Calculations on wurtzite GaSb (space group P63mc) (+2.4% uniaxial strain along [11-20]) with SevenNet-l3i5 (machine-learned potential) (remark: without LO-TO splitting) yield a highest optical phonon frequency at Γ of 175 cm^-1. Experiment gives unstrained GaSb (zinc blende, F-43m) a highest zone-centre phonon of 225.6 cm⁻¹ (Raman scattering).
Calculations on Ba2TiSnO6 (space group P4mm) (+2% (001) biaxial strain) with HSE yield a theoretical min. direct gap of 3.907 eV.
Calculations on a two-dimensional crystal of CrGeTe3 (using the CrSiTe3 cell parameters) with LDA yield a total magnetic moment per atom of 0.60 Bohr magnetons per atom.
With PW91, we obtain for Zr2GeSiO8 (space group I-4) a theoretical band gap of 3.97 eV.
Calculations on NbSiC2 (space group R3m) with rVV10 (remark: doubtful: it includes the strain energy of another functional's geometry) yield a formation enthalpy of 0.12 eV per atom.
With GGA-PBE, we obtain for CsCoCl3 (space group P63/mmc) an average volume per atom of 28.1 A^3/atom. In experiments on it, the volume is 27.09 Å³/atom (diffraction).
With MS2, we obtain for WMoO4 (space group P-6m2) a directionally averaged hole effective mass (harmonic mean) of 0.525 m_e.
Calculations on LiZn2InSe4 (space group I-42m) (at 0.5 GPa) with GGA-PBEsol yield an average electron effective mass of 0.14 m_e.
Calculations on LiPd2Pb (space group Fm-3m) with r²SCAN yield a crystallographic density D_x of 10.65 g/cc, a mean nearest-neighbor separation of 2.786 Å, a cell parameter a of 6.434 Å and a ⟨d⟩ from the Pb site to its 8 NNs of 2.786 Å. As measured, LiPd2Pb (Fm-3m) has a = 6.38 Å (cubic, X-ray diffraction).
With GGA-PBE, we obtain for Zr6Mn7Ga8Sn8 (space group I4/mmm) an average volume per atom of 18.8 A^3/atom.
Calculations on HfSi3O8 (space group C2) with GGA-PBEsol yield a formation enthalpy of -2.98 eV per atom.
Calculations on SnSi3O8 (space group C2) with r²SCAN yield a theoretical band gap of 4.24 eV.
Calculations on MnAs3O9 (space group P-1) with PBE+U yield a cell parameter a of 5.344 Å, a b of 7.609 Å and a c lattice constant of 10.74 Å.
With GGA-PBE, we obtain for BaNi2As2 (space group C2/m) ((001) plane strained biaxially by +2%, remaining dimensions unchanged) a mean nearest-neighbor separation of 2.586 Å, a minimum first-shell distance around Ba of 3.490 Å and a longest Ba–neighbour distance in the first coordination sphere of 4.253 Å.
With Stillinger-Weber (force field), we obtain for Cd2HgS2Se (space group P3m1) an average volume per atom of 25.9 A^3/atom.
With PBE+U, we obtain for LiEuAs (space group Pnma) a maximum local spin moment of 6.740 μB.
Calculations on W3SnSe6Te2 (space group P-6m2) with r²SCAN (remark: doubtful: it includes the strain energy of another functional's geometry) yield a formation enthalpy of -0.27 eV per atom.
With GGA-PBE, we obtain for 2H-SiGe a cell parameter a of 3.944 Å, a c lattice constant of 6.509 Å, a crystallographic density D_x of 3.815 g/cc, a mean nearest-neighbor separation of 2.419 Å, a minimum first-shell distance around Si of 2.419 Å and a longest Si–neighbour distance in the first coordination sphere of 2.436 Å.
Calculations on Mg2ZnO3 (space group P-3m1) (-1.6% [0001] uniaxial strain) with GGA-PBEsol (remark: without LO-TO splitting) yield a highest optical phonon frequency at Γ of 615 cm^-1.
Calculations on InGa2AlO6 (space group R3) with GGA-PBE yield a formation enthalpy of -1.99 eV per atom.
Calculations on MgBi2SnO6 (space group Cm) with GGA-PBE yield a ⟨d⟩ from the Mg site to its 5 NNs of 2.095 Å.
With GGA-PBEsol, we obtain for VCoNiSi3 (space group R3m) (+3.6% [0001] uniaxial strain) a N(E) within ~0.4 eV of E_F of 0.513 states/eV per atom, a ΔE vs. the undeformed cell of 13.49 meV/atom and a σ_uniaxial (tensile > 0) of 8.989 GPa.
With GGA-PBEsol, we obtain for ScCr2 (space group P63/mmc) a formation enthalpy of 0.15 eV per atom.
With revPBE, we obtain for AuNiPdSn (space group P3m1) (-3% (11-20) biaxial strain) (remark: doubtful: the k-mesh, or the interpolation on it, may be too coarse) a N(E) within ~0.2 eV of E_F of 0.493 states/eV per atom.
Calculations on a sheet of CrBr3 with optB86b-vdW yield a maximum local spin moment of 2.960 μB.
Calculations on InGaAlP3 (space group P3m1) (+1% (0001) biaxial strain) with GFN1-xTB (tight binding) yield a ΔE vs. the undeformed cell of 1.877 meV/atom and a mean in-plane normal stress in the tension-positive convention of 1.304 GPa.
With GGA-PBE, we obtain for WGe (space group P213) (using the RuGe cell parameters) a N(E) within ~0.4 eV of E_F of 0.568 states/eV per atom and a largest normal-mode wavenumber at the simulation cell's Brillouin-zone center of 319.9 cm^-1.
Calculations on NbFeSb (space group F-43m) with MS2 yield a formation enthalpy of -0.36 eV per atom.
Calculations on a sheet of SnPtS2Se2 with LDA (VWN) yield a theoretical band gap of 1.13 eV.
Calculations on NaBiTi2O6 (space group R3) (+1.6% strain along [0001], no Poisson relaxation) with r²SCAN yield a mean nearest-neighbor separation of 1.962 Å, a minimum first-shell distance around Na of 2.462 Å and a longest Na–neighbour distance in the first coordination sphere of 2.495 Å.
With PET-OMat-S (machine-learned potential), we obtain for a two-dimensional crystal of MgGeSe2 a formation enthalpy of -0.49 eV per atom.
Calculations on ScGe2GaTe5 (space group P3m1) (+2% biaxial strain in the (0001) plane) with rVV10 yield a cell parameter a of 4.260 Å, a c lattice constant of 17.12 Å, a crystallographic density D_x of 5.541 g/cc, a mean nearest-neighbor separation of 2.895 Å, a minimum first-shell distance around Sc of 2.929 Å and a longest Sc–neighbour distance in the first coordination sphere of 3.006 Å.